Compound & Symmetry & System & Theory & Remark & ω_max(Γ) [1/cm] & experiment \\
\hline
Ag-Al compound AgAl6 & C2/m & - & DFT (PBEsol) & without LO-TO splitting & 324 & - \\
SnPbSi6 & P-42m & - & DFT-LDA & without LO-TO splitting & 453 & - \\
Nb2CSb MAX phase & P63/mmc & - & DFT (PBEsol) & without LO-TO splitting & 617 & - \\
YCuOSe & P4/nmm & at 7.5 GPa & DFT (r2SCAN) & without LO-TO splitting & 560 & - \\
silver sodium tin fluoride AgNaSn2F6 & R3 & - & DFT (r2SCAN) & without LO-TO splitting & 451 & - \\
MgZnSn2As4 & I-4 & - & PET-OMat-S (machine-learned potential) & without LO-TO splitting & 287 & - \\
rock-salt indium monotelluride & - & strained +1.5% in shear between [001] and [110] & SevenNet-l3i5 (machine-learned potential) & without LO-TO splitting & 88 & - \\
AsCa3F3 & P21/m & - & DFT (PBEsol) & without LO-TO splitting & 456 & - \\
Ba4Se3Te & I4/mmm & +0.5% uniaxial strain along [110] & DFT (r2SCAN) & without LO-TO splitting & 130 & - \\
cubic indium(III) nitride & - & at p = 5 GPa & AM05 & without LO-TO splitting & 473 & InN (F-43m): highest zone-centre phonon 457 cm⁻¹ (film, Raman scattering) \\
barium lead fluoride BaPb2F6 & Immm & at p = 10 GPa & DFT (r2SCAN) & without LO-TO splitting & 363 & - \\
SSe3SnZr & P3m1 & - & r²SCAN+D3(BJ) & without LO-TO splitting & 310 & - \\
Sc3Cu2Zn & P4/mmm & - & DFT (r2SCAN) & without LO-TO splitting & 239 & - \\
Zr-Pt-Ni-Ga compound Zr3Pt2NiGa3 & P-62m & - & PET-OMat-S (machine-learned potential) & without LO-TO splitting & 231 & - \\
AsCo2SbTe2 & P21 & - & hybrid DFT (HSE06) & without LO-TO splitting & 294 & - \\
La-Ag-Al compound LaAg2Al2 & I4/mmm & [110] axis strained uniaxially by +2% & DFT (PBEsol) & without LO-TO splitting & 345 & - \\